Calculated properties

orthorhombic Ba1 Cu1 Zn2 (Cmcm), (010) slab by r²SCAN -> specific surface energy 0.63 J m⁻²
orthorhombic Ge1 La1 Mn2 N1 (Cmcm) by r²SCAN+rVV10 -> maximum on-site magnetic moment 3.06 Bohr magnetons, μ_0M 0.00 T, energy change from FM to the most stable non-FM ordering -237 meV per magnetic atom
tetragonal Al2 Ge1 Hf1 (I-4m2), (111) slab by r²SCAN+rVV10 -> work function Φ 4.22 eV
orthorhombic Dy1 Rh1 Si1 (Pnma), (102) slab by r²SCAN -> specific surface energy 1.55 J m⁻²
tetragonal As1 O32 V8 Y7 (I-4), (100) slab by r²SCAN (remark: perhaps lowered by a distortion) -> specific surface energy 1.20 J m⁻²
tetragonal As2 O1 Sr4 (I4/mmm) by r²SCAN+rVV10 -> mean atomic volume 27.1 Å^3/atom
tetragonal Ir2 Ni1 Si1 (I4/mcm) by r²SCAN -> maximum on-site magnetic moment 0.40 Bohr magnetons, μ_0M 0.12 T, abs(P(E_F)) 16 %, energy change from FM to the most stable non-FM ordering 6 meV per magnetic atom
rhombohedral bismuth triselenide, (0001) slab by r²SCAN -> ionisation energy 6.05 eV
tetragonal Ag2 Ga1 In1 Se4 (I-4) by HSE -> magnetization M 0.00 μB/atom
monoclinic Cd8 Mg7 S8 Se8 Sn1 (Cm) by HSEsol -> calculated VBM–CBM gap 1.97 eV
B20 PtAl (P2_13) by r²SCAN -> bulk modulus B 204 GPa
hexagonal S2 Sc3 (P6_3mc) by r²SCAN+rVV10 -> magnetization M 0.18 μB/atom
monoclinic Ag8 Cd4 Hf1 Se8 Si3 Te8 (C2) by r²SCAN+rVV10 -> ρ 5.90 g cm⁻³, energy above the convex hull of competing phases 102 meV per atom, cohesive energy of the solid 3.26 eV per atom
monoclinic Se6 Tb5 (C2/m), V_Se[0] center by r²SCAN+rVV10 (remark: 4f moments left out) -> vacancy-induced change in total magnetic moment 0.00 Bohr magnetons
orthorhombic Ru1 Sn2 Y1 (Cmcm) by r²SCAN -> enthalpy of formation -0.56 eV per atom
HfTi4N6 (Cmcm), (130) surface by r²SCAN -> work function Φ 3.14 eV
hexagonal Fe1 Ge3 Mn4 (P6_322) by r²SCAN -> magnetization M 1.88 μB/atom; vs measured: Mn0.8Fe0.2Ge0.6 (alloy, P63/mcm): saturation moment per atom 1.469 μB (saturation moment per metal atom)
tetragonal Pd1 Si1 Th1 (I4_1md), (110) slab by r²SCAN -> specific surface energy 1.40 J m⁻²
hexagonal Fe3 Si1 Zr2 (P6_3/mmc), (0001) slab by r²SCAN -> work function Φ 3.55 eV
cubic Al2 Gd3 Ni6 (Im-3m), (110) slab by r²SCAN -> specific surface energy 1.43 J m⁻²
hexagonal Sb1 Sc2 Te1 (P6_3/mmc) by r²SCAN -> ρ 5.51 g cm⁻³, energy above the convex hull of competing phases -13 meV per atom, cohesive energy of the solid 4.49 eV per atom, density of states at the Fermi level 0.63 per eV per atom
tetragonal La1 Li4 Pd2 (P4_2/mnm), (211) slab by r²SCAN -> specific surface energy 0.73 J m⁻²
ZnAl4As4Se (R3m) by r²SCAN+rVV10 -> calculated VBM–CBM gap 1.77 eV
triclinic Ca1 F6 Sn2 (P-1) by r²SCAN+rVV10 -> ρ 4.52 g cm⁻³, energy above the convex hull of competing phases -4 meV per atom, cohesive energy of the solid 4.67 eV per atom